First-principles data

- Cs2PbF6 (No. 225): GW (G0W0@HSE06) calculated direct band gap 8.110 eV
- KLiPb2S3 (No. 8): PET-MAD-S 1.6 (machine-learned potential) atomic volume 31 Å³/atom
- C24H15NF6O8S8 (No. 2): r2SCAN+D3(BJ) (remark: doubtful: the cell isn't fully relaxed) wavenumber of the lowest-lying optical phonon at the Brillouin zone centre (negative if imaginary) -881.3 cm-1
- SrLi2O2 (No. 141): DFT-HSE06 calculated density 3.252 g/cm³, nearest-neighbor distance averaged over all atoms 1.942 Å, lattice constant a 5.229 Å, unit cell dimension c 9.974 Å, mean bond length between the Li site and its 2 nearest neighbours 1.803 Å
- ordered Hg0.75Cd0.25S0.5Se0.5 (No. 35), on the lattice of Hg3ZnS2Se2: DFT-HSE06 calculated energy band gap 0.6 eV
- Hg2Mg5S4Se3 (No. 160): DFT-HSE06 (remark: doubtful: it includes the strain energy of another functional's geometry) formation energy from the elements -1.1 eV/atom
- In2GaTe2S (No. 99): TM mean density of states in a window of roughly ±0.2 eV centred on EF 0.375 states/eV per atom
- La2Ni3MnGe4 (No. 115): DFT-r2SCAN (remark: doubtful) spin polarization near the Fermi level 1.14 %
- HfZr2PtAu2Al3 (Amm2), -1.5% biaxial strain in the (001) plane: DFT-r2SCAN lattice constant a 4.039 Å, unit-cell parameter b 11.49 Å, unit cell dimension c 6.893 Å, calculated density 10.70 g/cm³, nearest-neighbor distance averaged over all atoms 2.656 Å, minimum first-shell coordination distance d_min of Zr 2.793 Å
- C2H14F4O5SeZr (No. 2): rVV10 calculated direct band gap 4.595 eV
- Li2SnP2 (No. 164): AM05 (remark: doubtful: it includes the strain energy of another functional's geometry) formation energy from the elements -0.3 eV/atom
- Li4Zn3 (No. 139): DFT-HSE06 calculated energy band gap 0.0 eV
- Mo2InC (R3m): PET-OMAD-S (machine-learned potential) second-order elastic constant C44 79.55 GPa, isotropic Poisson ratio (VRH) 0.294, longitudinal acoustic velocity (polycrystalline average) 5.432 km/s, transverse wave speed cT in a polycrystalline solid 2.932 km/s, Debye characteristic temperature from elastic data 400.8 K
- VSe (No. 194), +2% biaxial strain in the (0001) plane: TASK (remark: not the ground state) calculated energy band gap 0.0 eV
- Ir2NiCuAl6 (No. 38), at 5 GPa: DFT-r2SCAN spectral reflectance at 589 nm 41.83 %, real part of the complex refractive index at 589 nm 2.942, absorption index k at 589 nm 2.166, real part of the complex refractive index at 193 nm 1.962, absorption index k at 193 nm 2.358
- FeCo3Si2 (No. 12), C2/m order with 41% unlike pairs: PET-OMat-S (machine-learned potential) atomic volume 11 Å³/atom
- Heusler-type Mn3Si: HISS calculated energy band gap 0.0 eV; vs experiment: band gap 0 eV (metallic, no gap)
- Nb2PtLi3 (No. 25): PET-OMat-S (machine-learned potential) (remark: doubtful: it relaxed to a cell whose proportions differ from the given one's by over 8%) wavenumber of the lowest-lying optical phonon at the Brillouin zone centre (negative if imaginary) 36.25 cm-1
- LaMgAl4 (F-43m): DFT-r2SCAN atomic volume 21 Å³/atom
- Cd6S5Se (No. 21): DFT-r2SCAN atomic volume 26 Å³/atom
- C12H12N2Te2 (No. 2): HISS calculated direct band gap 2.411 eV
- Ta2Co (I4/mcm): PET-OMAD-S (machine-learned potential) atomic volume 15 Å³/atom; vs experiment: volume 15.49 Å³/atom (diffraction)
- ZrMn2Zn3 (No. 123), -3% biaxial strain in the (001) plane, other dimensions held: DFT-r2SCAN net magnetic moment μ 0.0 μB per atom
- HfTiCSi (No. 6), +2% biaxial strain in the (100) plane: DFT-r2SCAN lattice constant a 4.782 Å, unit-cell parameter b 3.308 Å, unit cell dimension c 7.426 Å, calculated density 7.620 g/cm³, nearest-neighbor distance averaged over all atoms 2.245 Å, minimum first-shell coordination distance d_min of Ti 2.165 Å
- Ir3PtPd (No. 160), at 2.5 GPa: v2-sregTM mean density of states in a window of roughly ±0.2 eV centred on EF 1.234 states/eV per atom
- Sr4CaHg (No. 123): r2SCAN+D3(BJ) atomic volume 44 Å³/atom
- Sc2RuPd (No. 225): optB86b-vdW incompressibility 140 GPa
- ZnMn2TiO6 (No. 146): DFT-r2SCAN Hill shear modulus 67.72 GPa, Young's modulus E in the Hill approximation 180.6 GPa, second-order elastic constant C11 329.7 GPa, second-order elastic constant C12 147.8 GPa, second-order elastic constant C13 110.4 GPa, second-order elastic constant C33 252.1 GPa
- HfPtS3Te (No. 156): r2SCAN+rVV10 average electron effective mass 0.64 mₑ
- 4H-SiC, +3% shear strain between [1-100] and [11-20]: GFN1-xTB (tight binding) average electron effective mass 0.54 mₑ; vs experiment: unstrained SiC (4H, P63mc): electron mass 0.36 m_e (300 K)
- T′-phase La2CuO4: RPA@r2SCAN (remark: doubtful: it includes the strain energy of another functional's geometry) formation energy from the elements -2.8 eV/atom
- SrVB4 (P6/mmm): SOGGA mean density of states in a window of roughly ±0.2 eV centred on EF 0.371 states/eV per atom